Calculated properties

- Cr₃Al₂Ca₃O₁₂ (space group Ia3̄d): r²SCAN+U formation energy -2.82 eV per atom
- WAgO₃ (space group Pm3̄m): r²SCAN formation energy -1.61 eV per atom
- Mo₂YSbO₉ (space group C2/c): r²SCAN formation energy -2.39 eV per atom
- Bi₂Pb₃Pd (space group P4/mmm): optB86b-vdW formation energy -0.09 eV per atom
- Re₄MgSc₅ (space group P4/mmm): PBEsol formation energy 0.10 eV per atom
- HfS (space group Fm-3m): r²SCAN formation energy -1.26 eV per atom
- tetragonal TiPbO₃: r²SCAN formation energy -2.54 eV per atom; vs measured: formation enthalpy -1191 kJ/mol (single crystal, 298 K, Knudsen effusion mass spectrometry with DSC heat capacities)
- SnCd₃Cu₉Sb₃S₁₃ (space group P1): HSE06 formation energy -0.43 eV per atom
- RbTe2 (space group I4/mmm): r²SCAN+rVV10 formation energy -0.68 eV per atom
- SnPdTm (space group Pnma): r²SCAN formation energy -0.96 eV per atom
- ScWOF5 (space group I4/m): r²SCAN+U formation energy -3.32 eV per atom
- Al₂Cu₂SrSi (space group Cmmm): PBEsol formation energy -0.30 eV per atom
- BeP₂ (space group I4₁/a): HSE06 formation energy -0.41 eV per atom
- SnInNb₅Ta (space group Pmm2): r²SCAN formation energy -0.12 eV per atom
- PtLa₂BaO₅ (space group P4/mbm): r²SCAN formation energy -2.90 eV per atom
- ScMgNaSe₃ (space group R3m): r²SCAN formation energy -1.70 eV per atom
- Zn₂CdSb₃ (space group P2₁/c): r²SCAN formation energy -0.07 eV per atom
- NbCrO₄ (space group P4̄2₁m): r²SCAN+U formation energy -2.75 eV per atom
- Cu₃BaS₃ (space group Pm3̄n): r²SCAN formation energy -0.91 eV per atom
- ZnCaSi₇P₂ (space group R3m): HSE06 formation energy -0.17 eV per atom
- Li3Ca2NbP4 (space group P-3m1): r²SCAN formation energy -1.05 eV per atom
- NbSnBaKO₆ (space group F4̄3m): r²SCAN formation energy -2.63 eV per atom
- LiSbS₂ (space group R3̄m): r²SCAN formation energy -0.73 eV per atom
- Cu₄MgLi₇Si₄ (space group P4̄3m): r²SCAN formation energy -0.27 eV per atom